Simulation summary

We ran DFT-r2SCAN on NaSc(SO4)2 (space group C2/m, no. 12) and found that its atomic volume is 13.1 A^3/atom.
We ran DFT-r2SCAN on Mg2Ru2SnGe (magnesium ruthenium tin germanide) (space group P4mm, no. 99) and found that its atomic volume is 18.6 A^3/atom.
We ran DFT-r2SCAN on the La-Ag-Zn compound La2Ag3Zn (space group Pmm2, no. 25) and found that its atomic volume is 24.2 A^3/atom.
When YMgPt2 (space group P4/mmm) is calculated with DFT-r2SCAN, the atomic volume is 18.5 A^3/atom.
We ran DFT-r2SCAN on the Sr-Pt-Cd compound SrPtCd (space group Pnma, no. 62) and found that its atomic volume is 24.3 A^3/atom. In the lab, it shows a volume of 24.41 Å³/atom (298 K, diffraction).
When the Zr-Ir-Pt compound Zr10Ir3Pt3 (space group P-62m, no. 189) is calculated with DFT-r2SCAN, the atomic volume is 19.6 A^3/atom.
We ran DFT-r2SCAN on Co2Nb9S6 (space group P-62m) and found that its atomic volume is 18.2 A^3/atom.
When K4ScPu3S8 (potassium scandium plutonium sulfide) (space group R-3m, no. 166) is calculated with r²SCAN+rVV10, the atomic volume is 25.7 A^3/atom.
When Sc2ZnS (scandium zinc sulfide) (space group Cmcm, no. 63) is calculated with DFT-r2SCAN, the atomic volume is 18.5 A^3/atom.
When La8GaSb5 (lanthanum gallium antimonide) (space group I-4, no. 82) is calculated with r²SCAN+rVV10, the atomic volume is 32.0 A^3/atom.
When Cs4TlBr6 (space group R-3) is calculated with r²SCAN+rVV10, the atomic volume is 41.8 A^3/atom.
We ran DFT-r2SCAN on the Ba-Mg-Pt-Zn compound BaMg2PtZn (space group I4mm, no. 107) and found that its atomic volume is 24.3 A^3/atom.
We ran r²SCAN+U on Ni6OF11 (space group Pm, no. 6) and found that its atomic volume is 11.1 A^3/atom.
We ran DFT-r2SCAN on the Ni-Pt-Ag compound NiPt3Ag2 (space group P-3m1, no. 164) and found that its atomic volume is 15.2 A^3/atom.
We ran DFT-r2SCAN on Ta3Si (tantalum silicide) (space group Pnma, no. 62) and found that its atomic volume is 16.9 A^3/atom.
We ran DFT-r2SCAN on the Ti-Ru-In compound Ti5Ru4In (space group P4/mmm, no. 123) and found that its atomic volume is 15.3 A^3/atom.
When CaMg3Au4 (space group P4/mmm) is calculated with DFT-r2SCAN, the atomic volume is 19.1 A^3/atom.
We ran r²SCAN+rVV10 on RaSrSiS4 (space group P2_1/m, no. 11) and found that its atomic volume is 26.1 A^3/atom.
When the La-Co-Al compound LaCo2Al5 (space group Immm, no. 71) is calculated with DFT-r2SCAN, the atomic volume is 16.9 A^3/atom.
We ran DFT-r2SCAN on the Sr-Au compound SrAu3 (space group Pnma, no. 62) and found that its atomic volume is 23.0 A^3/atom.
We ran r²SCAN+U on Mn3Fe2W(PO4)6 (space group P1, no. 1) and found that its atomic volume is 12.5 A^3/atom.
When the Ho-Mn compound HoMn12 (space group I-4m2, no. 119) is calculated with DFT-r2SCAN, the atomic volume is 15.8 A^3/atom.
We ran DFT-r2SCAN on the Ti-Ag compound Ti4Ag3 (space group I4/mmm, no. 139) and found that its atomic volume is 17.1 A^3/atom.
When the Sc-Hf-Ru-Al compound ScHfRuAl (space group P4mm, no. 99) is calculated with DFT-r2SCAN, the atomic volume is 17.8 A^3/atom.